DFT results

crystal & symmetry & system & lab value & method & remark & result \\
\hline
trigonal B5AlSb3As3 & No. 156 & - & - & DFT (PBEsol) & - & calculated density 5.483 g/cm^3; average nearest-neighbor distance ⟨d_NN⟩ 2.172 Å; length of lattice vector a 3.545 Å; c lattice constant 18.68 Å; average distance from the B site to its 4 nearest neighbors 2.166 Å \\
rhombohedral BaSrSbI & No. 160 & - & - & r2SCAN+rVV10+SOC & - & cell volume per atom 42.2 A^3/atom \\
rhombohedral Co3Zn4 & No. 166 & - & - & DFT (r2SCAN) & doubtful: the cells may differ in a second way, such as a distortion that only some of them made, so their differences needn't come from the stated change & bulk modulus 127 GPa \\
monoclinic In2Ga3P4As & No. 8 & -1% [100] uniaxial strain & - & hybrid DFT (HSE06) & - & length of lattice vector a 13.16 Å; cell length b 4.003 Å; c lattice constant 9.838 Å; calculated density 4.669 g/cm^3; average nearest-neighbor distance ⟨d_NN⟩ 2.407 Å; shortest Ga–X distance (X in the first shell) 2.358 Å \\
tetragonal Nb8Ru & No. 139 & +1% [100] uniaxial strain & - & SG4 & - & calculated VBM–CBM gap 0.00 eV \\
TiZr2C2 & Immm & +2% biaxial strain in the (001) plane & - & r2SCAN+SOC & - & DOS near E_F (about ±0.2 eV) 0.508 states/eV per atom \\
cubic Rh2AuGe & No. 225 & in the unit cell of Rh2CuGe & - & DFT (r2SCAN) & - & C44 36.55 GPa; Poisson's ratio ν_H in the Hill approximation 0.452; polycrystalline longitudinal elastic wave velocity v_l 5.354 km s⁻¹; aggregate shear-wave velocity V_S 1.578 km s⁻¹; θ_D from elastic constants 227.4 K \\
C15 TaCo2 & No. 227 & - & - & DFT (PBEsol) & - & C44 155.1 GPa; highest spin magnetic moment among all atomic sites 0.293 Bohr magnetons; Poisson's ratio ν_H in the Hill approximation 0.283; polycrystalline longitudinal elastic wave velocity v_l 5.791 km s⁻¹; aggregate shear-wave velocity V_S 3.187 km s⁻¹; θ_D from elastic constants 459.5 K \\
hexagonal Cu6Pd2BiSb & No. 187 & in the unit cell of Cu6In2BiSb & - & DFT (r2SCAN) & - & average nearest-neighbor distance ⟨d_NN⟩ 2.541 Å; average distance from the Pd site to its 8 nearest neighbors 2.792 Å \\
orthorhombic MnNi2 & No. 62 & - & - & DFT (PBEsol) & - & cell volume per atom 10.8 A^3/atom \\
ScTaMoIr & F-43m & on the lattice of TiTaMoIr & - & WC & - & DOS near E_F (about ±0.2 eV) 0.889 states/eV per atom; average Fermi velocity 3.464 10⁵ m/s \\
orthorhombic SrNbNO2 & No. 46 & - & SrNbNO2 (alloy, I4/mcm): band gap = 1.9 eV (optical absorption edge) & revPBE0 & - & calculated VBM–CBM gap 3.61 eV \\
tetragonal TiRhCu2 & No. 139 & +3% [100] uniaxial strain, lateral dimensions fixed & - & r2SCAN-L & - & calculated VBM–CBM gap 0.00 eV \\
triclinic C4Br4S3 & No. 2 & (010) in-plane biaxial strain of +1.5% & - & r2SCAN+D3(BJ) & - & m_e* 1.59 m_0 \\
hexagonal Pt2Si3 & No. 194 & - & - & rSCAN & - & cell volume per atom 15.9 A^3/atom \\
monoclinic Ga5AlSb4As2 & No. 8 & - & - & PET-OMat-S (machine-learned potential) & - & frequency of the lowest Γ-point optical mode (negative values denote imaginary frequencies) 42.78 cm⁻¹ \\
3R-YCuO2 & - & biaxially strained by +2.4% in the (10-10) plane, cell otherwise fixed & - & GW (G0W0@PBE) & - & calculated smallest valence-to-conduction band gap at the same k-point 3.900 eV \\
CsCdN3O6 & R3 & - & - & HSE06@PBE & - & calculated VBM–CBM gap 4.12 eV \\
tetragonal FeCo2Al3 & No. 139 & I4/mmm-ordered, unlike-pair fraction 67% & - & EAM (force field) & - & bulk modulus 129 GPa \\
orthorhombic Na2ZnBr4 & No. 65 & (001) in-plane biaxial strain of +2% & - & PBEsol+D3(BJ) & - & calculated VBM–CBM gap 3.12 eV \\
orthorhombic FeCuSi & No. 63 & at a pressure of 4 GPa & - & DFT (PBEsol) & - & DOS near E_F (about ±0.4 eV) 0.548 states/eV per atom; highest spin magnetic moment among all atomic sites 1.443 Bohr magnetons \\
tetragonal WMoGeSi3 & No. 99 & (001) in-plane biaxial strain of +0.75% & - & DFT (r2SCAN) & - & relative change in the (001) interplanar spacing -0.270 % \\
Sc2CrAuC & Cmmm & spins parallel & - & DFT-LDA & - & DOS near E_F (about ±0.4 eV) 0.766 states/eV per atom; spin polarisation near the Fermi level -18.42 %; highest spin magnetic moment among all atomic sites 1.236 Bohr magnetons \\
orthorhombic C2HI5 & No. 62 & at a pressure of 1.5 GPa & - & optB88-vdW & - & cell volume per atom 29.2 A^3/atom \\
rhombohedral MgPb3SnTe5 & No. 166 & R3m-ordered, unlike-pair fraction 14% & - & DFT (r2SCAN) & - & calculated density 7.125 g/cm^3; average nearest-neighbor distance ⟨d_NN⟩ 3.172 Å; length of lattice vector a 4.516 Å; c lattice constant 111.0 Å \\
triclinic C5H6N2O4 & No. 2 & - & - & DD-RSH-CAM & - & calculated VBM–CBM gap 7.56 eV \\
orthorhombic Sr2Ni3O5 & No. 65 & - & - & DFT (r2SCAN) & - & magnetic moment 0.21 Bohr magnetons per atom \\
trigonal V2Sn3S6Se4 & No. 156 & +3% [11-20] uniaxial strain, lateral dimensions fixed & - & rev-vdW-DF2 & - & magnetic moment 0.14 Bohr magnetons per atom \\
rhombohedral CsICl6 & No. 148 & - & - & PET-MAD-S 1.6 (machine-learned potential) & - & bulk modulus 10 GPa \\
tetragonal ScVCu4Ga2 & No. 123 & - & - & MACE-MPA-0 (machine-learned potential) & not the ground state; without LO-TO splitting & highest optical phonon frequency at Γ 231 cm⁻¹ \\
rhombohedral AgSn2Sb & No. 166 & - & - & PET-MAD-S 1.6 (machine-learned potential) & - & cell volume per atom 26.1 A^3/atom \\
tetragonal Nb5Cr3 & No. 123 & - & - & PET-OMat-S (machine-learned potential) & - & C44 16.54 GPa; Poisson's ratio ν_H in the Hill approximation 0.417; polycrystalline longitudinal elastic wave velocity v_l 5.368 km s⁻¹; aggregate shear-wave velocity V_S 2.029 km s⁻¹; θ_D from elastic constants 273.1 K \\